DFT results

ReO3-type iron(III) fluoride in Pm-3m
functional: r2SCAN+U
volume per atom: 14 A^3/atom
experiment: FeF3 (R-3c): volume 12.98 Å³/atom (diffraction)

triuranium silicide in I4/mmm
functional: PBEsol
net spin moment: 0.0 μ_B/atom

FeGa2Te4 in I-4
functional: r2SCAN+rVV10
net spin moment: 0.0 μ_B/atom

RhPdCu2 in Fm-3m
functional: r2SCAN
occupied Cu d-band center: -2.48 eV

ScIr5PtSnB in Imm2
functional: r2SCAN
volume per atom: 15 A^3/atom

InMoO3 in R3c
functional: r2SCAN+U
volume per atom: 12 A^3/atom

CuVF4 in P-1
functional: r2SCAN+U
largest atom-resolved magnetic moment: 1.54 Bohr magnetons
saturation magnetization: 0.26 T
energy change from FM to the most stable non-FM ordering: -14 meV per magnetic atom

AlB2-type vanadium diboride
functional: r2SCAN
B0: 296 GPa
experiment: bulk modulus 262 GPa (high-pressure X-ray diffraction)

ZnB4Sb3 in P1
functional: r2SCAN+rVV10
volume per atom: 17 A^3/atom

RaTl2GePo4 in P-42_1c
functional: r2SCAN
ΔHf: -0.5 eV per atom

YFe4Si2 in Pnnm, (130) surface
functional: r2SCAN
E_surf: 1.9 J m⁻²

iron diboride in Pmmn
functional: r2SCAN
B0: 278 GPa